{"formula": "Ni2SiO4", "sg": "#62", "xc": "r2SCAN+U", "max. atomic moment [μB]": 1.72, "magnetisation μ0M [T]": 0.00, "magnetic energy difference ΔE = E_other − EFM (lowest-energy other order) [meV per magnetic atom]": -4, "lab value": "ordered moment 2.08 μB (for Ni, 2 K, neutron powder diffraction)"}
{"formula": "Pd3Sn4", "sg": "#12", "xc": "GGA-PBEsol", "shear modulus G [GPa]": 37, "E-modulus [GPa]": 101}
{"formula": "Pd2HfIn(331) surface", "sg": "#225", "xc": "LDA", "work function [eV]": 4.66}
{"formula": "Tm2CoIn8", "sg": "P4/mmm", "xc": "PBEsol, at 300 K with vibrations", "finite-temperature volume V at 300 K (DFT-PBEsol, vibrations included) [Å^3/atom]": 22.23}
{"formula": "Co21In2B6(110) surface", "sg": "#225", "xc": "r²SCAN", "surface energy γ [J/m^2]": 2.32}
{"formula": "HfZr3N4", "sg": "#164", "xc": "r²SCAN", "net spin moment [μ_B/atom]": 0.00}
{"formula": "RaSr3Ti4O12", "sg": "#107", "xc": "r2SCANh", "remark": "without LO-TO splitting", "highest optical phonon frequency at Γ [cm⁻¹]": 800}
{"formula": "Fe7Ti3O15", "sg": "Cc", "xc": "r2SCAN+U", "theoretical Kane energy EP of the lowest direct interband transition [eV]": 0.00, "theoretical optical absorption edge minus bandgap [eV]": 0.25, "birefringence value (Δn) at λ = 589 nm": 0.221, "RI at 589 nm": 2.96}
{"formula": "Nb4Pd5", "sg": "I4/mmm", "xc": "r²SCAN", "ρ [g/cm3]": 10.35, "E_compound − E_competing phases [meV/atom]": 96, "crystal binding energy relative to isolated atoms [eV atom⁻¹]": 5.41, "Fermi-level density of states [per eV per atom]": 0.70}
{"formula": "GeH3Cl", "sg": "#36", "xc": "the Bethe-Salpeter equation (on r2SCAN's bands)", "S1 exciton binding energy (BSE) [eV]": 1.513, "exciton singlet–triplet splitting [meV]": 501.5, "f_osc (first bright exciton, optimal polarization) [per nm³]": 2.28, "total oscillator strength f_tot of the first bright exciton [per nm³]": 0.76, "energy of the first non-dark singlet exciton relative to the lowest singlet [meV]": 0.000, "energy offset ΔE of the lowest optically bright exciton from the lowest singlet state [meV]": 0.000}
{"formula": "SrRuO4", "sg": "I41/a", "xc": "harmonic phonons (r2SCAN+U, with PBEsol+U's Born charges)", "softest zone-centre optic mode frequency (r²SCAN+U, negative when imaginary) [cm⁻¹]": 73, "highest zone-centre mode frequency from r²SCAN+U, neglecting LO–TO splitting [cm⁻¹]": 847, "lowest vibrational frequency among modes that double the unit cell (r2SCAN with Hubbard U, negative for an unstable mode) [cm⁻¹]": 48, "lowest phonon frequency ω_min in r2SCAN+U (negative if imaginary, otherwise set to 0) [cm⁻¹]": 0, "highest lattice vibrational frequency from r2SCAN with a Hubbard U correction [cm⁻¹]": 847, "r²SCAN+U mean phonon frequency ⟨ω⟩ [cm⁻¹]": 323}
{"formula": "tetragonal double perovskite Sr2GaSbO6", "xc": "HSE06 with spin-orbit coupling", "electron density-of-states effective mass on the n side [m_0]": 0.30, "theoretical excess of the smallest direct bandgap over the fundamental bandgap [eV]": 0.00}
{"formula": "CdClF", "sg": "#166", "xc": "G0W0 from r2SCAN", "onset energy of fast electron-initiated impact ionization (G0W0) [eV]": 11.81, "one-shot GW band gap adopted for the impact-ionization rate calculation [eV]": 5.70, "hole energy at the onset of rapid impact ionization from G₀W₀ [eV]": 13.5, "G0W0 electron lifetime at 15 eV above the CBM [fs]": 2.15}
{"formula": "Y3InSe6(221) surface", "sg": "#36", "xc": "r2SCAN+rVV10", "surface energy γ [J/m^2]": 0.62}
{"formula": "RbScMo2O8(0001) surface", "sg": "#164", "xc": "r2SCAN+rVV10", "remark": "may be polar", "surface energy γ [J/m^2]": 0.82}
{"formula": "Ca5VO6", "sg": "#12", "xc": "r²SCAN", "ΔEf [eV atom⁻¹]": -3.03}
{"formula": "InGaBi2", "sg": "#115", "xc": "GGA-PBEsol", "bulk modulus K [GPa]": 43}
{"formula": "Ag2BeSnSe4", "sg": "#121", "xc": "HSE", "ΔEf [eV atom⁻¹]": -0.44}
{"formula": "In5SnSb3Te", "sg": "#1", "xc": "r2SCAN+rVV10", "r2SCAN BTE mean free path Λ50 at 50% thermal conductivity accumulation at 300 K [nm]": 158.5, "r2SCAN BTE 4ph share of heat-carrying phonon scattering at T = 300 K [%]": 18.0}
{"formula": "Y4IrTe(100) surface", "sg": "#62", "xc": "r²SCAN", "surface energy γ [J/m^2]": 0.87}
{"formula": "Rh2Pt7", "sg": "#12", "xc": "r2SCAN+rVV10", "ΔEf [eV atom⁻¹]": -0.02}
{"formula": "Cu2Ta4O11", "sg": "#15", "xc": "strained cells' stresses (r2SCAN)", "longitudinal elastic stiffness given to AMSET [GPa]": 255}
{"formula": "PbSc2Te4", "sg": "#141", "xc": "r2SCAN+rVV10", "ΔEf [eV atom⁻¹]": -1.07}
{"formula": "Cu2ZnSnS4", "sg": "Pmn21", "xc": "Boltzmann equation in the hybrid HSE06", "relative coherence contribution to the lattice thermal conductivity at 300 K (BTE, HSE06) [%]": 1.92, "ratio of maximum to minimum directional lattice thermal conductivity at 300 K from the Boltzmann transport equation with HSE06": 1.18, "phonon thermal conductivity κph in the direction where it is lowest, from the Boltzmann equation with HSE06 at 300 K [W/(m K)]": 7.80, "mean phonon Γ/ω (HSE06, 300 K) [%]": 2.6, "orientation-averaged phonon thermal conductivity at 300 K calculated with the HSE06 hybrid functional [W/(m K)]": 8.68, "lab value": "Cu2ZnSnS4 (I-4): thermal conductivity 5.1 W/(m K) (single crystal, 295 K, 3-omega method)"}
{"formula": "NiCuSb2", "sg": "#164", "xc": "r²SCAN", "volume [Å^3/atom]": 18.3, "lab value": "volume 18.26 Å³/atom (diffraction)"}
{"formula": "Rb3InSb2", "sg": "#72", "xc": "r²SCAN", "net spin moment [μ_B/atom]": 0.00}
{"formula": "ZnIn2GeN4", "sg": "#121", "xc": "strained cells' stresses (r2SCAN+rVV10)", "longitudinal elastic stiffness given to AMSET [GPa]": 257}
{"formula": "3R beta-CuSCN", "sg": "#160", "xc": "r2SCAN+rVV10 with independent particles and HSE06's gap", "νd": 15.9, "polarization-dependent absorption edge shift [eV]": 0.61, "IPA optical dielectric constant": 4.64, "maximum theoretical power conversion efficiency (PCE) of a solar absorber layer 500 nm thick [%]": 0.2, "optical absorption coefficient α at 589 nm [per μm]": 0.00}
{"formula": "MgCdZn2O4", "sg": "#121", "xc": "strained cells' levels (r2SCAN, without spin-orbit coupling)", "deformation potential Ξ of the conduction band [eV]": 2.3}
{"formula": "Zr8C3N2", "sg": "#12", "xc": "r²SCAN", "bulk modulus K [GPa]": 161}
{"formula": "ErAgW2O8", "sg": "#12", "xc": "HSE", "remark": "4f levels left out", "theoretical VBM–CBM gap [eV]": 4.59}
{"formula": "ZrNF", "sg": "#14", "xc": "r²SCAN", "r2SCAN high-frequency relative permittivity": 5.59}